Calculated properties

Task: estimate the r²SCAN+U result for calcium titanium oxide (CaTi₄O₈) (P-1, No. 2).
Answer: largest atomic moment 0.65 μB, magnetisation 0.00 T and lead of parallel spins over the best other order -3 meV per magnetic atom

Q: What does DFT (r2SCAN) give for calcium gallium oxide (CaGa₂O₄) (P2₁/c, No. 14)?
A: The volume is 13 Å³/atom.
As measured, it has a volume of 13.29 Å³/atom (diffraction).

Q: What does Eliashberg theory (on r²SCAN's linear response, with PBEsol's spin-orbit correction) give for the Ta-Nb-Sn compound TaNb₂Sn (Ama2, No. 40) (spin-orbit: if heavy)?
A: The coherence length without defects is 7 nm, the spread of the superconducting gap over the Fermi surface in r2SCAN, with any correction for spin-orbit coupling is 36 % and the product of λ and the phonons' mean square energy in r2SCAN, with any correction for spin-orbit coupling is 346 meV².

Task: estimate the harmonic phonons (r²SCAN+U, with PBEsol+U's Born charges) result for strontium nickel oxide (Sr₄Ni₃O₉) (P321, No. 150).
Answer: lowest optical phonon at Γ (negative if imaginary) by r2SCAN+U 33 cm⁻¹, highest phonon at Γ without the LO shift by r2SCAN+U 674 cm⁻¹, lowest phonon among the waves that double the cell (negative if imaginary) by r2SCAN+U -34 cm⁻¹, most imaginary phonon (negative, or 0 if there is none) by r2SCAN+U -34 cm⁻¹ and top of the phonon spectrum by r2SCAN+U 680 cm⁻¹

Task: estimate the DFT (r2SCAN) result for silver bismuth indium sulfide (Ag₂BiInS₄) (P2/c, No. 13).
Answer: volume 21 Å³/atom

Task: estimate the r²SCAN+rVV10 result for calcium magnesium phosphide (CaMgP₈) (C222₁, No. 20).
Answer: calculated least direct gap 1.49 eV

Q: What does DFT (r2SCAN) give for the (111) surface plane of nickel silicide (Ni₃Si₂) (Pmmn, No. 59) (no spin)?
A: The work function is 4.7 eV.

Task: estimate the r²SCAN with the coupling to phonons result for the La-Y-Cd compound La₆YCd (R32, No. 155) (spin-orbit: if heavy).
Answer: Sommerfeld coefficient γ in r2SCAN, with any correction for spin-orbit coupling 68.04 mJ/(mol K²)